hexagonal InFeO3 (P6_3/mmc, #194), under 3 GPa pressure
functional: PBEsol+DMFT
remark: not the ground state
calculated electronic band gap: 2.8 eV

hexagonal AgCuMn2O4 (P-6m2, #187)
functional: HSE
remark: not the ground state
calculated electronic band gap: 0.0 eV

chalcostibite copper antimony disulfide, under biaxial strain of -0.5% in the (001) plane
functional: r²SCAN
unit-cell parameter a: 6.052 angstrom
lattice parameter b: 3.773 angstrom
c-axis lattice parameter: 14.62 angstrom
ρ: 4.961 g/cm3
average nearest-neighbour interatomic distance: 2.324 angstrom
shortest Cu–neighbor distance in the first coordination shell: 2.279 angstrom
experiment: CuSbS2 (Pnma): a = 6.018, b = 3.796, c = 14.495 Å (diffraction, on the paper's own axes); unstrained CuSbS2 (chalcostibite, Pnma): density = 5.01 g/cm³ (calculated from X-ray cell)

NiY2SiO6 (R-3)
functional: PBEsol+U
maximum atom-resolved spin moment: 1.731 μB

trigonal NaRhS2 (P-3m1, #164)
functional: GGA-PBEsol
θD from the mean sound velocity: 367.6 K

monoclinic Ti2SSeTe2 (Pm, #6)
functional: r²SCAN+D3(BJ)
softest optical mode frequency at q = 0 (negative if unstable): 91.53 cm-1

SnGe2SiSe8 (P-4)
functional: MACE-MPA-0 (machine-learned potential)
single-crystal elastic constant C44: 15.24 GPa
Poisson's ratio νH in the Hill approximation: 0.238
vL (polycrystal): 2.656 km s⁻¹
transverse wave speed cT in a polycrystalline solid: 1.556 km s⁻¹
θD from the mean sound velocity: 165.9 K

orthorhombic Zr2Fe2Al (Immm, #71), under uniaxial strain of +1.5% in the [100] direction
functional: HSE
calculated electronic band gap: 0.0 eV

tetragonal Nb2MoAu (P4/mmm, #123)
functional: GGA-PBEsol
remark: doubtful
out-of-plane (c-axis) ρλ product: 7.853 10⁻¹⁶ Ω m²

MgVFe4 (F-43m), on the lattice of MgTiFe4
functional: r²SCAN
remark: doubtful
magnetic moment per atom: 1.2 μB/atom

tetragonal TiPtAl5 (P4/mmm, #123)
functional: HSE
remark: without LO-TO splitting
ω_max(Γ): 345 cm-1

orthorhombic ordered HgSe0.75S0.25 (Amm2, #38), under 1 GPa pressure
functional: HSEsol
calculated electronic band gap: 0.0 eV

Pt3Zn (P-6m2)
functional: r²SCAN+rVV10
volume per atom: 15 A^3/atom
experiment: Pt3Zn (Pm-3m): volume = 14.75 Å³/atom (diffraction)

orthorhombic Ta3ZrC4 (Pmmm, #47)
functional: r²SCAN+SOC
volume per atom: 12 A^3/atom

hexagonal AgCu6Ge (P-6m2, #187)
functional: GGA-PBEsol
ρ(300 K): 8 micro-ohm cm

monoclinic ordered ZnTe0.5Se0.5 (Cm, #8), under biaxial strain of +1.6% in the (001) plane
functional: MACE-MPA-0 (machine-learned potential)
volume per atom: 32 A^3/atom

chalcopyrite silver aluminium sulfide, under biaxial strain of +2.4% in the (001) plane
functional: GGA-PBEsol
remark: without LO-TO splitting
ω_max(Γ): 430 cm-1

hexagonal Ge2Bi2Te5
functional: r²SCAN+rVV10
ρ: 7.118 g/cm3
average nearest-neighbour interatomic distance: 3.008 angstrom
unit-cell parameter a: 4.299 angstrom
c-axis lattice parameter: 17.51 angstrom
average distance from the Te site to the atoms in its nearest-neighbour shell: 3.071 angstrom
experiment: density = 7.244 g/cm³ (trigonal, calculated from lattice parameters), a = 4.281, c = 17.265 Å (trigonal, 87 K)

trigonal SiSbH (P3m1, #156)
functional: r²SCAN+rVV10
me*: 0.26 m0

tetragonal ordered HgSe0.5Te0.5 (I-42d, #122), lattice fixed to that of Cd2SeTe
functional: GGA-PBEsol
softest optical mode frequency at q = 0 (negative if unstable): 15.26 cm-1

triclinic Au2HPS4 (P1, #1)
functional: HSE
calculated electronic band gap: 2.7 eV

marcasite-type FeSe2 (Pnnm), +1% biaxial strain in the (010) plane
functional: PET-OMAD-S (machine-learned potential)
E_strained − E_unstrained: 2.933 meV atom⁻¹
average in-plane normal stress (+ tensile, − compressive): 2.902 GPa

H4SnNBr3 (R3)
functional: HSE
calculated electronic band gap: 2.9 eV

Ta3Ru (Fm-3m)
functional: r²SCAN
λ: 0.269
electron MFP at 300 K: 12.12 nm